[GGA-PBE] face-centered cubic Pt: average volume per atom = 15.6 Å^3/atom; vs expt.: volume 15.09 Å³/atom (diffraction)
[optB88-vdW] rhombohedral InBSb2 (R3m, #160), at 3 GPa: average volume per atom = 26.0 Å^3/atom
[LDA (VWN)] In2ClI (Amm2), +1.2% biaxial strain in the (001) plane: electron band mass = 0.26 m_0
[RPBE] body-centered cubic Nb: bulk elastic modulus = 167 GPa; vs expt.: bulk modulus 170.2 GPa (298 K, isothermal)
[LDA] trigonal ordered Na0.75Li0.25S (P-3m1, #164), +1.2% biaxial strain in the (0001) plane: theoretical smallest valence-to-conduction band gap at the same k-point = 1.264 eV
[LDA] rhombohedral LiAgH2 (R-3m, #166): bulk elastic modulus = 73 GPa
[PET-MAD-S 1.6 (machine-learned potential)] rhombohedral Ge2ZrSnO6 (R3m, #160): average volume per atom = 14.0 Å^3/atom
[rSCAN] tetragonal GaAl2P3 (I-4m2, #119), +1% biaxial strain in the (100) plane: average volume per atom = 20.8 Å^3/atom
[LAK] orthorhombic Rb2Sr2Cl3I3 (Pmmm, #47): electron band mass = 0.41 m_0
[GW (G0W0 from PBE)] orthorhombic ordered Ge0.5Si0.5O2 (Cmmm, #65): theoretical E_gap = 5.55 eV
[revPBE] orthorhombic AlTaS4 (Cmmm, #65), -2% uniaxial strain along [100]: N(E) within ~0.2 eV of E_F = 0.154 states/eV per atom
[GGA-PBE] tetragonal Mg2SmCr9 (P4/mbm, #127): E_form = 0.43 eV/atom
[HSE06@PBE] Ba2MgB6O12 (R-3), at 3 GPa: theoretical E_gap = 7.21 eV; vs expt.: Ba2MgB6O12 (R-3) at ambient pressure: optical gap 6.97 eV (single crystal, UV transmission cut-off)
[RPBE+SOC] tetragonal CuAl3 (P4/mmm, #123): N(E) within ~0.2 eV of E_F = 0.301 states/eV per atom, Fermi velocity averaged over the Fermi surface = 10.99 10⁵ m/s
[GGA-PBEsol] fct FePt: net spin moment = 1.61 μB per atom; vs expt.: net moment 1.7 μB/atom
[PBE+D4] tetragonal Li2CdSiSe4 (I-4, #82): electron band mass = 0.26 m_0
[MACE-MPA-0 (machine-learned potential)] rhombohedral Fe4Ni (R-3m, #166): lowest zone-centre optic mode frequency (negative when imaginary) = 169.7 cm-1
[r²SCAN] tetragonal InTe (I4/mcm, #140): average volume per atom = 33.3 Å^3/atom; vs expt.: InTe (Fm-3m): volume 29.22 Å³/atom (diffraction)
[PBE+D3(BJ)] orthorhombic NbWMo2Se8 (Imm2, #44), -0.75% biaxial strain in the (010) plane: longest Se–X distance (X = first-shell neighbor) = 2.577 Å, ε_⊥ (normal to the (010) plane) = 0.289 %
[GGA-PBEsol] hexagonal Tl3Pb (P63/mmc, #194): average volume per atom = 28.6 Å^3/atom
[GGA-PBE] cubic Cu2NiAl (Fm-3m, #225), at 6 GPa: N(E) within ~0.2 eV of E_F = 0.392 states/eV per atom, Fermi velocity averaged over the Fermi surface = 8.204 10⁵ m/s
[GFN1-xTB (tight binding)] monoclinic SiC (Cm, #8), -0.8% uniaxial strain along [010] (remark: doubtful: it relaxed to a cell whose proportions differ from the given one's by over 8%): average volume per atom = 11.8 Å^3/atom; vs expt.: unstrained SiC (R3m): volume 10.34 Å³/atom (diffraction)
[GGA-PBEsol] CdZnS2 (P3m1), -0.5% biaxial strain in the (0001) plane: electron band mass = 0.14 m_0
[PBE0] cubic Zn4GeBr4 (P-43m, #215): theoretical E_gap = 1.78 eV
[GGA-PBE] cubic ordered Ta0.5Nb0.5 (Pm-3m, #221): E_form = 0.00 eV/atom
[GGA-PBE] pilsenite (Bi4Te3), +1.5% biaxial strain in the (0001) plane: ε_⊥ (normal to the (0001) plane) = -1.828 %
[HSE06@PBE] Hf2GeSiO8 (I-4): theoretical E_gap = 6.53 eV
[GGA-PBE] cubic WO3, -2% biaxial strain in the (001) plane: density ρ = 7.091 g cm⁻³, average nearest-neighbor distance = 1.890 Å, minimum first-shell coordination distance d_min of W = 1.879 Å, longest W–X distance (X = first-shell neighbor) = 1.923 Å, ε_⊥ (normal to the (001) plane) = 0.293 %; vs expt.: unstrained WO3 (γ, monoclinic, distorted ReO3 type, P21/c): density 7.21 g/cm³ (295 K)
[WC] hexagonal Mn6AlBSb (P-6, #174), no spin (remark: doubtful: it includes the strain energy of another functional's geometry): energy difference ΔE with respect to the ferromagnetically initialised state = 209.6 meV per Mn atom
[LDA] orthorhombic W3Mo3B2P2 (Amm2, #38), -2% biaxial strain in the (001) plane: N(E) within ~0.2 eV of E_F = 0.534 states/eV per atom, ΔE vs. the undeformed cell = 14.17 meV/atom, mean in-plane stress σ_∥ (positive = tensile) = -8.954 GPa
[MACE-MPA-0+D3(BJ) (machine-learned potential)] double perovskite MgLa2TiO6: average volume per atom = 12.2 Å^3/atom; vs expt.: volume 12.10 Å³/atom (diffraction)
[LDA] rhombohedral ordered ZnS0.2Te0.8 (R3m, #160): average volume per atom = 26.0 Å^3/atom